First-principles data

| Compound | Symmetry | System | experiment | Functional | Result |
|---|---|---|---|---|---|
| AlBeNaO3 | Cc | - | - | DFT (r2SCAN) | elastic shear modulus 77.7 GPa; elastic modulus 197 GPa |
| CoNi4O8 | C2/m | - | - | r²SCAN+U | volumetric swelling on lithium uptake 1.3 %; average lithium insertion voltage 3.95 V; mean binding energy of lithium in the interstices 3.95 eV per atom; lithium atoms accommodated per host formula unit 1; energy of the Li-filled structure relative to competing phases 59 meV atom⁻¹ |
| PdAg2Cl6 | P-31m | gap: own, wavelength: 1100, thickness: 500 | - | r²SCAN with independent particles and r²SCAN's gap, at long wavelengths | long-wavelength refractive index (IPA) 4.10; zero-frequency birefringence at the independent-particle level 0.253 |
| NiVAs | Pnma | - | - | DFT (r2SCAN) | largest site-resolved magnetic moment 1.80 μB; net magnetization 0.00 T; absolute spin polarisation at the Fermi level 0.0 %; lowest energy among non-FM spin configurations, referenced to FM -71 meV per magnetic atom |
| Au2HgSe2 | C2/m | - | - | HSE06+D3 | atomic volume 24.0 Å3/atom |
| SrNa4SI4 | P4/nmm | - | - | hybrid DFT (HSE06) | theoretical band gap 3.95 eV |
| CrMnO4 | P-1 | - | CrMnO4 (Cmcm): volume = 12.84 Å³/atom (298 K, diffraction) | r²SCAN+U | atomic volume 9.4 Å3/atom |
| W2EuKO6 | Fm-3m | - | - | DFT (r2SCAN) | heat of formation -2.46 eV per atom |
| Hg2Na | P6/mmm | - | volume = 23.58 Å³/atom (diffraction) | DFT (PBE) | atomic volume 25.8 Å3/atom |
| CrPtKF6 | F-43m | - | - | r²SCAN+U | largest site-resolved magnetic moment 2.52 μB; net magnetization 0.42 T; lowest energy among non-FM spin configurations, referenced to FM 32 meV per magnetic atom |
| Ta5C4 | P-3m1 | - | - | r²SCAN+rVV10 | heat of formation -0.72 eV per atom |
| YCsF4 | Cmcm | - | - | hybrid DFT (HSE06) | theoretical minimum direct band gap 8.38 eV |
| TaAsF8 | P1 | - | - | r²SCAN+D4 | atomic volume 14.9 Å3/atom |
| Ra2RuBr6 | Fm-3m | - | - | r²SCAN+rVV10 | density 6.46 g/cm³; formation energy ΔE_cp relative to the most competing phases 41 meV atom⁻¹; energy of cohesion 3.86 eV per atom |
| PtLi | P-6m2 | - | - | DFT (r2SCAN) | bulk modulus 126 GPa |
| 2H-CuInO2 | P63/mmc | - | - | hybrid DFT (HSE06) | magnetic moment 0.00 μ_B/atom |
| CrTlNaCl4 | Pmmm | - | - | DFT (r2SCAN) | magnetic moment 0.00 μ_B/atom |
| TlCs3Cl6 | R-3c | - | - | a fit to the RPA's screening (on r²SCAN's bands) | inverse screening length μ 1.19 Å⁻¹ |
| Co21B6Sb2 | Fm-3m | - | - | DFT (r2SCAN) | heat of formation -0.08 eV per atom |
| Mn2O(PO4) | C2/c | - | - | hybrid DFT (HSE06) | heat of formation -2.18 eV per atom |
| BeEuH4 | Cmcm | - | - | DFT (PBE) | theoretical band gap 0.00 eV |
| RbLiMnO2 | Amm2 | - | - | DFT (PBEsol) | density 4.09 g/cm³ |
| Rb3As7 | P21/m | - | - | r²SCAN+rVV10 | density 3.77 g/cm³; formation energy ΔE_cp relative to the most competing phases 41 meV atom⁻¹; energy of cohesion 2.81 eV per atom |
| CsCl-type BeCo | - | - | - | DFT (r2SCAN) | largest site-resolved magnetic moment 0.51 μB; net magnetization 0.31 T; absolute spin polarisation at the Fermi level 64 %; lowest energy among non-FM spin configurations, referenced to FM 7.3 meV per magnetic atom |